DFT results

[GGA-PBE] NaGeN in P6₃mc, #186, at the lattice parameters of AgGeN: calculated electronic band gap = 1.45 eV
[LDA] Sn₂Ge₂SSe₃ in Pm, #6, uniaxially strained by -2.4% along [100]: calculated electronic band gap = 0.47 eV
[r²SCAN] AgAu₄Pd in P6̄m2, #187: calculated electronic band gap = 0.00 eV
[GGA-PBEsol] Ir₂PtPdSi₄ in Pm, #6, at the lattice parameters of Ir₂PtCoSi₄: calculated electronic band gap = 0.00 eV
[HSE06@PBE] GeSn₂N₄ in P2₁/m, #11: calculated electronic band gap = 1.56 eV
[HSEsol] Sr₂ZrTiO₆ in P4mm, #99: calculated electronic band gap = 3.42 eV
[GGA-PBEsol] In₂Ga₂AlN₅ in I4̄m2, #119: calculated electronic band gap = 0.54 eV
[GGA-PBEsol] Sn7Si in P3m1, +1.5% biaxial strain in the (0001) plane: calculated electronic band gap = 0.00 eV
[r²SCAN] gamma-Nb₄N₃ in I4/mmm, #139: calculated electronic band gap = 0.00 eV; vs measured: NbN0.75 (alloy): band gap 0 eV (metallic, no gap)
[GGA-PBE] HgSc2S4 in P-42m: calculated electronic band gap = 1.39 eV
[GGA-PBEsol] HfV in P-6m2, at 20 GPa: calculated electronic band gap = 0.00 eV
[GGA-PBEsol] W3Mo5 in Cmm2, +3.6% uniaxial strain along [100]: calculated electronic band gap = 0.00 eV
[MS2] V₆FeNi in Pm3̄, #200: calculated electronic band gap = 0.00 eV
[LDA] KLiSe₂ in P6₃/mmc, #194, at the lattice parameters of KLiS₂: calculated electronic band gap = 0.69 eV
[HSE06@PBE] willemite-II silicon nitride, pressurized to 5 GPa: calculated electronic band gap = 5.57 eV; vs measured: Si3N4 (amorphous) at ambient pressure: band gap 5.0 eV (stoichiometric)
[GGA-PBE] Ti₃In₂Ga₃ in P6̄m2, #187, at the lattice parameters of Sc₃In₂Ga₃: calculated electronic band gap = 0.00 eV
[GGA-PBEsol] Mn₆RuPd in P6̄m2, #187, biaxially strained by +0.75% in the (0001) plane: calculated electronic band gap = 0.00 eV
[WC] YAg3 in Fm-3m, on the lattice of YCd3: calculated electronic band gap = 0.00 eV
[PBE0@PBE] MgCdS2 in R-3m: calculated electronic band gap = 3.03 eV
[LDA] Ga₆AlAs₇ in R3m, #160, uniaxially strained by -3% along [11̄00]: calculated electronic band gap = 0.45 eV
[RPBE] Pb₅S₃Se₂ in R3̄m, #166, biaxially strained by +4.5% in the (0001) plane: calculated electronic band gap = 0.34 eV
[PBEsol+D3] 2H-SnS2 in P-3m1: calculated electronic band gap = 0.89 eV; vs measured: band gap 2.2 eV (2H, indirect)
[HSEsol] cubic strontium titanate, +2% [110] uniaxial strain, lateral dimensions fixed: calculated electronic band gap = 3.16 eV; vs measured: unstrained SrTiO3 (Pm-3m): band gap 3.1 eV (powder, diffuse reflectance)
[LDA] In₂AsP in P3m1, #156, biaxially strained by +2% in the (0001) plane: calculated electronic band gap = 0.00 eV
[GGA-PBEsol] rock-salt HfC in Fm-3m, +0.5% uniaxial strain along [001]: calculated electronic band gap = 0.00 eV
[GW (G₀W₀@PBE)] Ca₃NSb in Pm3̄m, #221: calculated electronic band gap = 1.07 eV
[r2SCAN+rVV10] TaVO4 in Cmmm: calculated electronic band gap = 0.00 eV
[HSEsol] Sc2Ti2O7 in Fd-3m: calculated electronic band gap = 3.84 eV
[GGA-PBE] BaSrHfTiO6 in Pmmm, -0.5% biaxial strain in the (001) plane: calculated electronic band gap = 2.36 eV
[LDA] BaSrTiSnO6 in Pmm2: calculated electronic band gap = 3.05 eV
[PW91] CaB₂PtO₆ in R3̄, #148, biaxially strained by +0.5% in the (101̄0) plane: calculated electronic band gap = 2.14 eV
[PBE+U] CdMnTe2 in Cm, +3% uniaxial strain along [100]: calculated electronic band gap = 1.41 eV; vs measured: unstrained CdMnTe2 (alloy, F-43m): band gap 2.2 eV (293 K, optical absorption edge)